LaScC (Pmmn), (013) surface plane, outermost layer La, subsurface Sc and C by r2SCAN+rVV10 → outward relaxation of surface La atoms relative to the slab center -0.46 Å
YPd2O4 (I41/a), (001) surface plane, outermost layer a half-occupied layer of Pd, subsurface 2 O by DFT-r2SCAN → outward relaxation of surface Pd atoms relative to the slab center -0.55 Å
TiAg3Zn12 (P4/mmm), neutral Ti vacancy, Ti-rich regime by DFT-r2SCAN → formation energy 1.38 eV
Heusler Co2MnSi (Fm-3m), dilute As solute by DFT-r2SCAN (remark: it replaces Si; with a chemical potential of -1.51 eV for the replaced atom) → ΔH_sol (elemental solute reference) -0.38 eV
GexSn1−xSe (x = 0.25) (Pnma), random solid solution by DFT-HSE06 → calculated E_gap 1.13 eV
InxGa1−xSe (x = 0.5) (P63/mmc), random solid solution by DFT-HSE06 → calculated E_gap 1.47 eV
ZnxCd1−xTe (x = 0.5) (P63mc), random solid solution by r2SCAN+rVV10 → atomic volume 31.2 Å^3/atom
CsSnSe3 (P-1), Sb on Se's site, site 2i at 0.19 0.62 0.61 by r2SCAN+rVV10 with HSE06 band edges → 0–0 transition energy for hole capture starting from charge state -1 1.47 eV, relaxation energy for hole capture in charge state -1 0.32 eV, mean phonon energy E_ph for capture of a hole by the -1 charge state 18 meV, lower limit of the Huang-Rhys parameter for hole capture at q = -1 17.6, classical activation energy for non-radiative capture of a hole by the defect with charge -1 1.05 eV, photoluminescence peak energy for radiative recombination of a valence-band hole with the defect in charge state -1 1.15 eV
Ba3P2Se8 (P21/c), Ba-site La, lattice site 4e (0.25, 0.07, 0.47), growth environment where the defect forms most readily by r2SCAN+rVV10 with HSE06 band edges (remark: further charges may be stable) → defect formation energy of the +1 charge state for E_F at the valence band edge -0.04 eV
Sn3GeO8 (Immm), Sn-site Sb, site 2a: 0 0 0 by DD-RSH-CAM → charge-state transition level (+/0) referenced to the VBM 4.18 eV, charge-state transition level (+/0) under the CBM 0.02 eV
caesium hexafluorozirconate (Cs2ZrF6) (P-3m1), Zr-site Er by r2SCAN with HSE06 band edges (remark: further charges may be stable; 4f levels left out) → charge-state transition level (0/-) referenced to the VBM 3.39 eV, charge-state transition level (0/-) under the CBM 5.82 eV
zinc-blende GaAs (F-43m), Be on Ga's site next to Be on Ga's site by DFT-HSE06 (remark: shallow levels aren't counted) → most favorable charge state for all E_F from VBM to CBM -2 e
In2Ge2O7 (Fd-3m), In vacancy, in the growth that favours it most by r2SCAN with HSE06 band edges → formation energy with the Fermi level at midgap 4.64 eV
Mg2B (R3m), (01-12) surface plane, outermost layer a half-occupied layer of Mg, subsurface Mg by DFT-r2SCAN → work function Φ 3.61 eV
Ta2PdS6 (C2/m) by r2SCAN+rVV10 → atomic volume 19.5 Å^3/atom [measured: volume 19.25 Å³/atom (diffraction)]
rutile tin(IV) oxide, diffusion of Sn-site Al via Sn vacancies, -5 charge state by RPA+ on HSE06's orbitals (remark: The guest and the vacancy have formal charges of one sign, so they may repel, and be kept together only by the definition; this method missed its lab check) → 3D migration barrier 2.00 eV
SrVO2(SeO3)F (Pbca), small hole polaron by DFT-r2SCAN → E_ST 0.69 eV, level energy relative to the VBM (E − E_VBM) 1.71 eV, lattice distortion energy 1.02 eV
ZrFe4P2 (P42/mnm), (110) surface, ending in 2 Fe over Fe2P and, on the other side, ending in Zr2P2 over 2 Fe by DFT-r2SCAN → mean surface energy γ 1.89 J m-2, half the trace of the mean surface stress tensor (tensile positive) 1.7 N/m
Zn2GaO2N (Cmc21), O vacancy by r2SCAN with HSE06 band edges (remark: further charges may be stable) → charge-state transition level (2+/0) referenced to the VBM 1.41 eV, charge-state transition level (2+/0) under the CBM 1.23 eV
DyAl3 (R-3m), (01-12) surface, ending in Al over Dy by DFT-r2SCAN → work function Φ 3.90 eV
BaHf(PO4)2 (C2/m), (101) surface plane, outermost layer O, subsurface O and 2 O, from the bulk band edges by DFT-HSE06 → conduction band minimum below the vacuum level 1.83 eV
Rb4P21I (Cmcm), (001) surface, ending in half a plane of Rb over 2 P, from the bulk band edges by DFT-HSE06 → conduction band minimum below the vacuum level 2.83 eV
BaCaZnP2 (Cmc21), Zn-site Fe by r2SCAN+rVV10 with HSE06 band edges → luminescence band width at 300 K for capture of an electron by the defect with charge +1 0.27 eV
DyCr6Ge6 (Amm2), (100) surface plane, outermost layer a half-occupied layer of DyGe2, subsurface 3 Cr by DFT-r2SCAN → work function Φ 4.12 eV
AlSiSe3 (P-31m), Se-site P by r2SCAN+rVV10 with HSE06 band edges → E_ZPL (electron capture, initial charge 0) 1.54 eV, d_FC (electron capture, initial charge state 0) 0.53 eV, avg. phonon energy (e⁻ capture at q = 0) 32 meV, HR factor S, lower limit (e⁻ capture, charge state 0) 16.6, classical nonradiative multiphonon (NMP) barrier for electron capture in charge state 0 0.47 eV, emission peak energy for radiative electron capture in charge state 0 1.01 eV
BaFe2(P2O7)2 (P-1), (001) surface plane, outermost layer O, subsurface PO, from the bulk band edges by DFT-HSE06 → E_vac − E_VBM 10.88 eV
Dy4B4O11F2 (C2/c), (100) surface plane, outermost layer O, subsurface B2O, from the bulk band edges by DFT-r2SCAN (remark: 4f levels left out) → conduction band minimum below the vacuum level 1.41 eV
hafnium zirconate (HfZrO4) (Pc), Zr vacancy neighboring Hf-site Ta, ordered alloy structure by DFT-r2SCAN (remark: Ta_Hf–v_Zr(+1) can rearrange into a lower defect; the host may rearrange around Ta_Hf–v_Zr(+1); the host may rearrange around Ta_Hf–v_Zr(0); Ta_Hf–v_Zr can rearrange into a lower defect) → charge-state transition level (+/0) referenced to the VBM 0.46 eV
Ga7BN8 (Cm), B vacancy, Δμ at the growth limit of lowest defect ΔH_f by r2SCAN with HSE06 band edges → formation energy with the Fermi level at midgap 4.02 eV
beta-yttrium tetrahydroborate, interstitial H by r2SCAN with HSE06 band edges (remark: further charges may be stable) → charge-state transition level (+/-) referenced to the VBM 4.57 eV, charge-state transition level (+/-) under the CBM 1.32 eV
GaCr3HfSe8 (R3m), (01-12) surface plane, outermost layer 2 Se, subsurface CrSe2, from the bulk band edges by DFT-HSE06 → conduction band minimum below the vacuum level 4.88 eV
zirconium triselenide (ZrSe3) (P21/m), (001) surface plane, outermost layer 2 Se, subsurface Zr, from the bulk band edges by DFT-HSE06 → conduction band minimum below the vacuum level 4.76 eV